DFT results

formula	space group	case	expt.	theory	remark	result
orthorhombic TaPb2	Fddd, #70	-	-	PET-OMAD-S (machine-learned potential)	-	minimum optical phonon frequency ω_min at the Γ point (imaginary modes negative) 43.65 cm⁻¹
hexagonal Nb4ZnC2As	P-6m2, #187	-	-	MACE-MPA-0 (machine-learned potential)	-	minimum optical phonon frequency ω_min at the Γ point (imaginary modes negative) 74.83 cm⁻¹
wolframite-type MgWO4	P2/c, #13	-0.75% uniaxial deformation along [100]	unstrained MgWO4 (P2/c): refractive index = 2.0478 (at 633 nm, middle principal value, prism coupler)	DFT-PBEsol	-	minimum optical phonon frequency ω_min at the Γ point (imaginary modes negative) 101.2 cm⁻¹; relative permittivity ε_r (electronic contribution, averaged over directions) 4.439; directionally averaged long-wavelength refractive index 2.107
cubic Li2RhGa	F-43m, #216	ε_biax = +1.2% in the (001) plane	-	DFT-PBEsol	-	minimum optical phonon frequency ω_min at the Γ point (imaginary modes negative) 175.0 cm⁻¹
cubic SnZn3	Pm-3m, #221	-	-	DFT-PBEsol	-	minimum optical phonon frequency ω_min at the Γ point (imaginary modes negative) 25.06 cm⁻¹
trigonal Ag2Cu7	P-31m, #162	-	-	DFT-PBEsol	-	minimum optical phonon frequency ω_min at the Γ point (imaginary modes negative) 78.54 cm⁻¹
trigonal HfZr2S4Se2	P-3m1, #164	-	-	MACE-MPA-0+D3(BJ) (machine-learned potential)	-	minimum optical phonon frequency ω_min at the Γ point (imaginary modes negative) 15.48 cm⁻¹
rhombohedral As2Sb2Te3	R-3m, #166	-	-	rVV10	-	minimum optical phonon frequency ω_min at the Γ point (imaginary modes negative) 41.75 cm⁻¹
orthorhombic In4BP4Sb	Imm2, #44	-	-	MACE-MPA-0 (machine-learned potential)	-	minimum optical phonon frequency ω_min at the Γ point (imaginary modes negative) -50.95 cm⁻¹
tetragonal V2CoAuNi8	P-4m2, #115	-	-	MACE-MPA-0 (machine-learned potential)	-	minimum optical phonon frequency ω_min at the Γ point (imaginary modes negative) 29.81 cm⁻¹
TiW2NiSi4	Pm	-	-	DFT-PBEsol	-	minimum optical phonon frequency ω_min at the Γ point (imaginary modes negative) 87.17 cm⁻¹
CO2	Pnma	-	-	r2SCAN+D3(BJ)	doubtful: two programs disagree under rVV10	minimum optical phonon frequency ω_min at the Γ point (imaginary modes negative) 44.32 cm⁻¹
tetragonal BaSr2Bi2O6	I4/mmm, #139	-	-	DFT-PBEsol	-	minimum optical phonon frequency ω_min at the Γ point (imaginary modes negative) -74.35 cm⁻¹
rhombohedral CrInF6	R-3, #148	-	-	DFT-PBEsol	-	minimum optical phonon frequency ω_min at the Γ point (imaginary modes negative) 127.6 cm⁻¹
orthorhombic PbSi7C2	Imm2, #44	-	-	PET-OMat-S (machine-learned potential)	-	minimum optical phonon frequency ω_min at the Γ point (imaginary modes negative) 37.34 cm⁻¹
monoclinic Au3Ag6In2	C2/m, #12	-	-	MACE-MPA-0 (machine-learned potential)	-	minimum optical phonon frequency ω_min at the Γ point (imaginary modes negative) 36.41 cm⁻¹
MnAl2B2	P4/mbm	-	-	DFT-HSE06	doubtful	minimum optical phonon frequency ω_min at the Γ point (imaginary modes negative) 226.9 cm⁻¹
PdNiSn4	P4/mmm	-	-	BLYP	-	minimum optical phonon frequency ω_min at the Γ point (imaginary modes negative) 54.12 cm⁻¹
C12H11Cl3CoN6	P-1	-	-	r2SCAN+D3(BJ)	-	minimum optical phonon frequency ω_min at the Γ point (imaginary modes negative) 22.05 cm⁻¹
RuNiCo6	Pmm2	-	-	MACE-MPA-0 (machine-learned potential)	-	minimum optical phonon frequency ω_min at the Γ point (imaginary modes negative) 106.2 cm⁻¹
Au4SnSb	P4mm	-	-	DFT-HSE06	-	minimum optical phonon frequency ω_min at the Γ point (imaginary modes negative) 28.82 cm⁻¹
tetragonal Mg4PtCu3	P4/mmm, #123	-	-	SevenNet-0 (machine-learned potential)	-	minimum optical phonon frequency ω_min at the Γ point (imaginary modes negative) 49.61 cm⁻¹
tetragonal LaRuCoSi2	I-4m2, #119	-	-	PET-OMat-S (machine-learned potential)	-	minimum optical phonon frequency ω_min at the Γ point (imaginary modes negative) 130.9 cm⁻¹
monoclinic AuCu2Sn4	C2/m, #12	-	-	DFT-PBEsol	-	minimum optical phonon frequency ω_min at the Γ point (imaginary modes negative) 55.19 cm⁻¹